DFT results

HfZrAs2P2 in Pm, +1.2% uniaxial strain along [100]
functional: PET-MAD-S 1.6 (machine-learned potential)
E_strained − E_unstrained: 1.269 meV per atom
uniaxial stress (+ tensile, − compressive): 1.902 GPa

Cu2NF in P-4m2
functional: SCAN
density of states N(E) averaged over approximately EF ± 0.2 eV: 0.328 states/eV per atom
avg. Fermi velocity vF: 3.520 10⁵ m/s

ZrTaSiGe in Pmmm
functional: GGA-PBE
density of states N(E) averaged over approximately EF ± 0.2 eV: 0.453 states/eV per atom

tetragonal BTO in P4mm, -0.75% (001) biaxial strain
functional: GGA-PBEsol
remark: doubtful
c: 4.076 Å
out-of-plane strain normal to (001): 0.982 %
measured: unstrained BaTiO3 (tetragonal perovskite, P4mm): a = 3.98, c = 4.01 Å (298 K)

RbPb2PBr2 in P-6m2
functional: GGA-PBEsol
lowest zone-centre optic mode frequency (negative when imaginary): 38.77 cm⁻¹

Mo (molybdenum) in Im-3m
functional: GGA-PBEsol
density of states N(E) averaged over approximately EF ± 0.2 eV: 0.622 states/eV per atom
avg. Fermi velocity vF: 8.048 10⁵ m/s
m.p.: 2776 K
measured: melting point = 2903 K (bcc)

GaBNSb in R3m
functional: r2SCAN+rVV10
theoretical band gap: 0.0 eV

CaSnO3 (calcium stannate) in Amm2
functional: r²SCAN
heat of formation: -2.4 eV atom⁻¹

GaInSb2 in P3m1
functional: PET-MAD-S 1.6 (machine-learned potential)
lowest zone-centre optic mode frequency (negative when imaginary): 40.79 cm⁻¹

LuTaO4 (lutetium tantalate) in Pmn21
functional: GGA-PBEsol
remark: without LO-TO splitting
maximum zone-center phonon frequency (no LO-TO splitting): 962 cm⁻¹

ordered Si0.25Ge0.75O2 in C2
functional: r²SCAN
harmonic average of the effective mass of holes over crystal directions: 2.696 m₀

PtHg2 in P4/mmm, uniaxial strain ε = -1.5% along [110]
functional: vdW-DF2
V/N: 25 Å³/atom
measured: unstrained PtHg2 (P4/mmm): volume = 21.33 Å³/atom (diffraction)